Calculated properties

Q: What does HSE06+D3(BJ) give for HfTi2Te6 in P-31m (+2.4% biaxial strain in the (0001) plane)?
A: The calculated band-gap energy is 0.00 eV.

Q: What does optPBE-vdW give for Zn4CoY in F-43m, no. 216 (external pressure of 2.5 GPa)?
A: The mean atomic volume is 15.5 Å^3/atom.

Q: What does PBEsol give for CrZrHf2N4 in Pmmm, no. 47?
A: The calculated band-gap energy is 0.00 eV.

Q: What does rVV10 give for C22H12N2O2S in P-1, no. 2 (remark: doubtful)?
A: The electron band mass is 4.92 m0.

As measured, unstrained InSe (P63/mmc) has a highest zone-centre phonon of 227 cm⁻¹ (micro-Raman at room temperature).
Q: What does SevenNet-l3i5+D3(BJ) (machine-learned potential) give for beta-InSe in P63/mmc (+2% biaxial strain in the (0001) plane, other dimensions held) (remark: without LO-TO splitting)?
A: The highest-frequency Γ mode without LO–TO splitting is 208 cm^-1.

Q: What does r2SCAN give for Mn3SrO4 in Cmmm, no. 65?
A: The net magnetization is 1.44 μB/atom.

Q: What does r2SCAN give for Ge4SnSe2Te3 in R3m?
A: The harmonic mean of the directional hole effective masses is 0.441 m0.

Task: estimate the TASK result for PbCuSc in P-62m, no. 189 (-0.8% isotropic strain within the (10-10) plane).
Answer: density of states within about 0.2 eV of the Fermi energy 0.159 states/eV per atom

Task: estimate the HSE06 result for CuMnAl4 in P4/mmm, no. 123 (constrained to the Ti4MnCu lattice).
Answer: density of states within about 0.2 eV of the Fermi energy 0.329 states/eV per atom, spin polarisation of the electronic states near the Fermi level -0.55 % and highest spin magnetic moment among all atomic sites 3.420 μB

Task: estimate the HSE06 result for Cd3Au4Nb2 in P-3m1, no. 164.
Answer: density of states within about 0.2 eV of the Fermi energy 0.411 states/eV per atom

Task: estimate the PBEsol result for RuCoIrTi in F-43m, no. 216.
Answer: E_f -0.04 eV/atom

Q: What does SevenNet-0+D3(BJ) (machine-learned potential) give for Ac2SiCl2 in P-3m1, no. 164?
A: The isotropic shear modulus μ (Hill approximation) is 16.53 GPa, the E_Hill is 44.60 GPa, the elastic stiffness coefficient c11 is 63.08 GPa, the elastic stiffness coefficient c12 is 42.93 GPa, the elastic stiffness coefficient c13 is 38.88 GPa and the elastic stiffness coefficient c33 is 75.70 GPa.

Q: What does EV93 give for Cu5W in Amm2, no. 38 (-1.5% isotropic strain within the (100) plane)?
A: The calculated band-gap energy is 0.00 eV.

Q: What does mBEEF give for L12 Pd3Cr?
A: The net magnetization is 0.00 μB/atom.

Task: estimate the MGGAC result for SnMn2 in P-62m, no. 189 (ferromagnetic).
Answer: density of states within about 0.2 eV of the Fermi energy 0.602 states/eV per atom, spin polarisation of the electronic states near the Fermi level -31.85 % and highest spin magnetic moment among all atomic sites 3.667 μB

Task: estimate the r2SCAN result for V3B4 in Immm, no. 71 (-3% axial strain in the [001] direction).
Answer: maximum first-shell B–neighbour separation r_max 1.745 Å and ⟨ε_⊥⟩ 0.564 %

Task: estimate the HSE06+D3(BJ) result for CH3F2NOS in P-1.
Answer: calculated band-gap energy 6.72 eV

Q: What does PET-OMAD-S+D3(BJ) (machine-learned potential) give for Mg2LaZnP3 in P63/mmc (remark: without LO-TO splitting)?
A: The highest-frequency Γ mode without LO–TO splitting is 423 cm^-1.

Task: estimate the LC-ωPBE result for calcium ferrite-type CaAl2O4 in Pnma (at 12 GPa).
Answer: calculated direct gap E_g,dir 12.69 eV

Q: What does HSE06 give for V4Co3MgO12 in Im-3, no. 204 (remark: doubtful: the run may have ended in a false, metastable or unconverged electronic or spin state)?
A: The calculated band-gap energy is 0.00 eV.

Q: What does MACE-MPA-0 (machine-learned potential) give for ordered NaAl0.25Ga0.75O2 in P1, no. 1 (remark: without LO-TO splitting)?
A: The highest-frequency Γ mode without LO–TO splitting is 768 cm^-1.

Task: estimate the HSEsol result for InB3N2As2 in Pmm2, no. 25.
Answer: calculated direct gap E_g,dir 0.572 eV

Q: What does PBEsol give for ZnFe2Mn in P4/mmm, no. 123?
A: The mean atomic volume is 11.1 Å^3/atom.

Q: What does SevenNet-l3i5+D3(BJ) (machine-learned potential) give for CaZnAs in C2/m?
A: The E_f is -0.79 eV/atom.